Within r²SCAN0, ordered Cd0.5Zn0.5Te in P3m1, trigonal (under biaxial strain of +1% in the (0001) plane) is found to have a computed smallest valence-to-conduction band gap at the same k-point of 2.470 eV.
Within PBE, AlAsGaSb in Pmm2, orthorhombic (fixed GaAlPSb cell) is found to have a computed smallest valence-to-conduction band gap at the same k-point of 0.456 eV.
1T-HfSe2 in P-3m1, trigonal was studied in GW (G0W0 from PBE), where its computed smallest valence-to-conduction band gap at the same k-point equals 2.118 eV. Experimentally, HfSe2 (P-3m1) has a smallest direct gap of 2.02 eV (1T, reflectivity).
TaIrS4 in Pmn21 (+0.8% biaxial strain in the (001) plane) was studied in PBE+D3(BJ), where its computed smallest valence-to-conduction band gap at the same k-point equals 0.340 eV.
Within RPBE, 2H-CuGaO2 in P6_3/mmc, hexagonal ((0001) in-plane biaxial strain of +3%, no out-of-plane cell relaxation) is found to have a computed smallest valence-to-conduction band gap at the same k-point of 1.496 eV. In the lab, unstrained CuGaO2 (Pna21) shows a band gap of 1.47 eV (powder, diffuse reflectance absorption edge).
Within HSE06@PBE, CaSeTeZn in R3m, rhombohedral (3 GPa) is found to have a computed smallest valence-to-conduction band gap at the same k-point of 2.204 eV.
NbO10TaV2 in Pm, monoclinic (under biaxial strain of -2.4% in the (100) plane) was studied in AM05, where its computed smallest valence-to-conduction band gap at the same k-point equals 2.165 eV.
Ga3PAsSb in Imm2 was studied in r²SCAN, where its computed smallest valence-to-conduction band gap at the same k-point equals 0.691 eV.
Within PBEsol, Sn3GeO8 in C2/m (-0.8% uniaxial strain along [010]) is found to have a computed smallest valence-to-conduction band gap at the same k-point of 0.941 eV.
MgZnCl4 in P2/m was studied in HSE06@PBE, where its computed smallest valence-to-conduction band gap at the same k-point equals 5.726 eV.
CuPt-ordered In0.5Ga0.5Sb in R3m, rhombohedral (1 GPa) was studied in B3LYP, where its computed smallest valence-to-conduction band gap at the same k-point equals 0.465 eV. When In0.5Ga0.5Sb (alloy, F-43m) at ambient pressure is measured, the band gap is 0.34 eV.
Within HSE03, a 2D slab of S6TiZr2 (uniaxial strain εyy = +1.2%, y in-plane and ⊥ shortest lattice vector) is found to have a computed smallest valence-to-conduction band gap at the same k-point of 1.313 eV.
CdMgSSe in Pmm2, orthorhombic (uniaxially strained by +0.5% along [010]) was studied in HSE06@PBE, where its computed smallest valence-to-conduction band gap at the same k-point equals 2.553 eV.
Within HSE06@PBE, ordered In0.5Al0.5N in P3m1, trigonal (under biaxial strain of +0.5% in the (0001) plane) is found to have a computed smallest valence-to-conduction band gap at the same k-point of 2.061 eV. Experimentally, In0.5Al0.5N (alloy, wurtzite, P63mc) has an optical gap of 2.56 eV (film, sputtered on sapphire, degenerate n-type 10^20-10^21 cm-3, Burstein-Moss shifted).
ClGaLiN in R3m, rhombohedral (fixed LiInNCl cell) was studied in HSE06@PBE, where its computed smallest valence-to-conduction band gap at the same k-point equals 1.796 eV.
Ge2HfN4O2Si in P1, triclinic (uniaxially strained by +1% along [010]) was studied in GW (G0W0 from PBE), where its computed smallest valence-to-conduction band gap at the same k-point equals 4.572 eV.
Within GW (G0W0 from PBEsol), ordered Ga0.5Al0.5N in P3m1, trigonal is found to have a computed smallest valence-to-conduction band gap at the same k-point of 3.895 eV.
BaSrTiPbO6 in Pmm2 (+1.6% biaxial strain in the (001) plane) was studied in TPSS, where its computed smallest valence-to-conduction band gap at the same k-point equals 1.684 eV.
Within rev-vdW-DF2, PHF2 in P212121 (-2.25% biaxial strain in the (001) plane) is found to have a computed smallest valence-to-conduction band gap at the same k-point of 3.244 eV.
In2GaAlAs4 in Cm (+4.5% shear strain between [100] and [010]) was studied in PBE (remark: doubtful: the gap is so narrow that the bands may be crossed or inverted), where its computed smallest valence-to-conduction band gap at the same k-point equals 0.065 eV.
Within r²SCAN, GaInO6Sc2 in P-3m1, trigonal (ε = +1.5% along [0001], all other strain components zero) is found to have a computed smallest valence-to-conduction band gap at the same k-point of 2.479 eV.
Al2InP3 in P3m1, trigonal (uniaxially strained by +1% along [1-100]) was studied in PBE, where its computed smallest valence-to-conduction band gap at the same k-point equals 1.691 eV.
Within HSE06@PBE, NbO5Ta in Pmc2_1, orthorhombic (under biaxial strain of +1.2% in the (010) plane) is found to have a computed smallest valence-to-conduction band gap at the same k-point of 4.546 eV.
Within MS2, 3R-S2W is found to have a computed smallest valence-to-conduction band gap at the same k-point of 1.931 eV. When it is measured, the smallest direct gap is 2.06 eV (3R, 77 K, A exciton transition energy, exciton binding not added).
Within PBE, Na2O4Se in Fddd, orthorhombic is found to have a computed smallest valence-to-conduction band gap at the same k-point of 3.455 eV.
Within r²SCAN, InSb3Se6 in R3m, rhombohedral is found to have a computed smallest valence-to-conduction band gap at the same k-point of 0.241 eV.
GeHfO6Si in P1, triclinic was studied in PBE0@PBE, where its computed smallest valence-to-conduction band gap at the same k-point equals 7.193 eV.
LaLuO3 in P3m1 was studied in GW (G0W0 from PBE) (remark: doubtful), where its computed smallest valence-to-conduction band gap at the same k-point equals 4.995 eV. Experimentally, LaLuO3 (Pnma) has an optical gap of 5.6 eV (at an unstated temperature, on a single crystal).
Within HSE06@PBE, h-BN in P63/mmc is found to have a computed smallest valence-to-conduction band gap at the same k-point of 4.868 eV. In experiments on BN (hexagonal (h-BN), P63/mmc), the smallest direct gap is 6.4 eV (film, 300 K, photocurrent spectroscopy).
Within PBE0, Ba2O6TiZr in Fm-3m, cubic is found to have a computed smallest valence-to-conduction band gap at the same k-point of 4.502 eV.
Within PBE, Ge in P4_32_12, tetragonal is found to have a computed smallest valence-to-conduction band gap at the same k-point of 0.282 eV.
AsCaIZn in P3m1, trigonal was studied in HSE06, where its computed smallest valence-to-conduction band gap at the same k-point equals 0.527 eV.